Q: What does DFT-PBE give for orthorhombic ordered InCl₀.₂₅Br₀.₇₅ in Cmmm?
A: The atomic volume is 31.0 Å³/atom.

Q: What does RPBE give for 2H delafossite CuGaO₂ (+3% equibiaxial strain in (0001)) (remark: doubtful)?
A: The hole effective mass (harmonic mean over directions) is 3.342 m_0.

Task: estimate the DFT-r2SCAN result for tetragonal K₄CuMnF₈ in P4/mmm.
Answer: maximum local spin moment 4.570 μB

Q: What does DFT-r2SCAN give for trigonal ordered Ga₀.₅Al₀.₅Sb in P3m1 (-1% equibiaxial strain in (10-10))?
A: The computed minimum direct band gap is 0.731 eV.

Q: What does r2SCAN+rVV10 give for rhombohedral ordered Sn₀.₅Ge₀.₅S₀.₅Te₀.₅ in R3m?
A: The hole effective mass (harmonic mean over directions) is 0.126 m_0.

Q: What does DFT-PBE give for fluorite-type BaBr₂ in Fm-3m?
A: The total (electronic + ionic) dielectric constant is 8.6.

Task: estimate the DFT-PBE result for monoclinic ordered Co₂Si₀.₇₅Ge₀.₂₅ in Pm (spin polarisation off).
Answer: unit cell dimension a 4.915 Å, b lattice parameter 3.723 Å, unit-cell edge length c 7.107 Å, ρ 8.025 g/cc and average nearest-neighbor distance 2.318 Å

Task: estimate the SevenNet-0 (machine-learned potential) result for In6P5As in C222 (-2.4% biaxial strain in the (001) plane).
Answer: total energy per atom referenced to zero strain 8.976 meV/atom and average in-plane normal stress (+ tensile, − compressive) -2.244 GPa

Q: What does DFT-PBE give for Mg3GaAlO6 in R3m (+0.5% uniaxial strain along [0001])?
A: The computed minimum direct band gap is 2.931 eV.

Task: estimate the DFT-r2SCAN result for TiSiO4 in P2 (+2.25% uniaxial strain along [010], other dimensions held).
Answer: average nearest-neighbor distance 1.673 Å, distance from titanium to the closest atom in its first coordination shell 1.804 Å and maximum distance from Ti to its first-shell neighbors 1.823 Å

Task: estimate the r2SCAN+rVV10 result for tetragonal CuZn₂O₃ in I-4m2 (remark: doubtful: it includes the strain energy of another functional's geometry).
Answer: enthalpy of formation -1.28 eV atom⁻¹

Q: What does PBE+D3(BJ) give for 1T-SnSe2 in P-3m1?
A: The computed bandgap is 0.32 eV.
In experiments on it, the band gap is 1.0 eV (CdI2 type (C6), indirect).

Q: What does DFT-PBEsol give for TaVSe5 in I4mm (on the lattice of TaNbSe5)?
A: The average DOS within approximately ±0.2 eV of the Fermi level is 0.603 states/eV per atom, the spin polarization around the Fermi energy is 38.99 % and the maximum local spin moment is 0.939 μB.

Task: estimate the PBEsol+U result for wurtzite LiCl.
Answer: atomic volume 20.2 Å³/atom
When LiCl (Fm-3m) is measured, the volume is 17.00 Å³/atom (diffraction).

Task: estimate the SevenNet-0 (machine-learned potential) result for orthorhombic Sr₂CaZr₃O₉ in Cmmm (remark: without LO-TO splitting).
Answer: ω_max(Γ) 816 cm^-1

Task: estimate the rev-vdW-DF2 result for hexagonal BiTaTe₄ in P-6m2 (uniaxial [11-20] strain of -1.5%).
Answer: atomic volume 29.8 Å³/atom

Q: What does DFT-PBE give for monoclinic GaAl₅P₃As₃ in Cm (lattice fixed to that of InAl₅P₃As₃)?
A: The computed minimum direct band gap is 1.419 eV.

Q: What does rVV10 give for hexagonal Ni₆BPb₂ in P-62m?
A: The electronic density of states at the Fermi level N(EF) is 0.532 states/eV per atom.

Task: estimate the PET-OMat-S (machine-learned potential) result for FeMnO3 in R-3.
Answer: atomic volume 10.7 Å³/atom

Task: estimate the MACE-MPA-0 (machine-learned potential) result for monoclinic CuScSi₂O₆ in C2/c.
Answer: enthalpy of formation -2.70 eV atom⁻¹

Task: estimate the DFT-PBEsol result for KLaTi2O6 in Amm2.
Answer: unit cell dimension a 7.803 Å, b lattice parameter 5.497 Å, unit-cell edge length c 5.498 Å, ρ 5.206 g/cc and average nearest-neighbor distance 2.081 Å

Q: What does PBE+D3(BJ) give for Sn2Pt2S7Se in Cm (-3% uniaxial strain along [100])?
A: The computed bandgap is 0.53 eV.

Task: estimate the DFT-PBEsol result for a 2D form of CrTe₂ (in-plane uniaxial ε = +4%, ⊥ shortest lattice translation).
Answer: average DOS within approximately ±0.2 eV of the Fermi level 0.661 states/eV per atom, spin polarization around the Fermi energy 69.26 %, maximum local spin moment 2.638 μB and uniaxial membrane stress (negative in compression) 1.272 N/m

Q: What does bond-order (force field) give for hexagonal CdTe (uniaxial [0001] strain of -0.5%)?
A: The total energy per atom referenced to zero strain is 0.137 meV/atom and the uniaxial stress σ (positive in tension) is -0.256 GPa.

Task: estimate the PBE+D3(BJ) result for rhombohedral Sb₂Se₃ in R-3m.
Answer: unit cell dimension a 4.024 Å, unit-cell edge length c 28.09 Å, ρ 6.075 g/cc and average nearest-neighbor distance 2.836 Å
Experimentally, Sb2Se3 (Pnma) has a density of 5.81 g/cm³ (300 K). Experimentally, Sb2Se3 (R-3m) has a = 4.02 Å (film, 15 nm, RHEED).

Q: What does r2SCAN+rVV10 give for PdPt2NiSi4 in Pm?
A: The average DOS within approximately ±0.2 eV of the Fermi level is 0.260 states/eV per atom.

Q: What does DFT-PBE give for Cd2ZnS2Se in P3m1?
A: The atomic volume is 25.2 Å³/atom.

Task: estimate the GLLB-SC result for tetragonal ordered Ba₀.₅Sr₀.₅HfO₃ in P4/mmm (remark: doubtful).
Answer: hole effective mass (harmonic mean over directions) 1.504 m_0

Task: estimate the GW (G₀W₀@PBE) result for c-BP.
Answer: computed minimum direct band gap 4.275 eV
Measurements on BP (F-43m) find a smallest direct gap of 4.25 eV (film, photo- and electroreflectance).

Q: What does revPBE give for HgMnF4 in P-43m (on the lattice of InMnF4)?
A: The net magnetization is 0.00 Bohr magnetons per atom.

Task: estimate the SevenNet-l3i5 (machine-learned potential) result for orthorhombic InGa₂Sb₃ in Cmc2₁.
Answer: atomic volume 31.9 Å³/atom

Q: What does PET-OMat-S (machine-learned potential) give for RuIr3Si8 in C2/m?
A: The modulus of rigidity (Hill average) is 46.05 GPa, the Young's modulus E in the Hill approximation is 127.4 GPa, the ν_VRH is 0.383, the polycrystalline longitudinal sound velocity is 5.513 km s⁻¹, the transverse acoustic velocity vT in polycrystalline form is 2.399 km s⁻¹ and the elastic-constant Debye temperature TD is 322.8 K.